At the MACE-MPA-0+D3(BJ) (machine-learned potential) level, ScBrI2 [C2/m] shows an atomic volume of 35 A^3/atom.
At the GGA-PBEsol level, HgPbSe₂ [P4̄m2] (+2% (110) biaxial strain) shows a ΔE vs. the undeformed cell of 1.460 meV atom⁻¹ and an average of the two in-plane principal stresses (tension taken as positive) of 0.342 GPa.
At the PET-OMat-S (machine-learned potential) level, Li₄AgBr₅ [R3m] shows an enthalpy of formation of -1.4 eV per atom.
According to HSE, In2Al3N5 [I-4m2] has a calculated density of 5.168 g/cm3, a ⟨d_NN⟩ of 1.977 angstrom, an a of 3.258 angstrom, a c-axis length of 23.04 angstrom and a ⟨d_NN⟩ (Al site, 4-fold coordination) of 1.918 angstrom.
At the GGA-PBEsol level, InSbF6 [C2/m] (remark: without LO-TO splitting) shows an ω_max(Γ) of 537 cm-1.
At the vdW-DF3-opt1 level, O3-LiMoO₂ (external pressure of 4 GPa) shows an average DOS within approximately ±0.2 eV of the Fermi level of 0.240 states/eV per atom and a mean magnitude of the group velocity on the Fermi surface of 6.615 10⁵ m/s.
According to GGA-PBEsol, Al₂B₆N₅P₃ [P3m1] has a wavenumber of the lowest-lying optical phonon at the Brillouin zone centre (negative if imaginary) of 88.00 cm-1.
According to SevenNet-l3i5 (machine-learned potential), ZrMo3Ga2C2 [P3m1] has an atomic volume of 14 A^3/atom.
According to r²SCAN, PbSn₂ZnS₄ [Cm] (+1.5% (100) biaxial strain) has an ε_s of 22.
At the LDA level, 2H-WSe₂ (external pressure of 0.5 GPa) shows an atomic volume of 19 A^3/atom. In the lab, WSe2 (P63/mmc) at ambient pressure shows a volume of 20.26 Å³/atom (diffraction).
According to r²SCAN, Mg₄ZnCdS₆ [C2/m] has an ε_s of 26.
According to HSE, Y₂NBi [P4/nmm] has an atomic volume of 23 A^3/atom.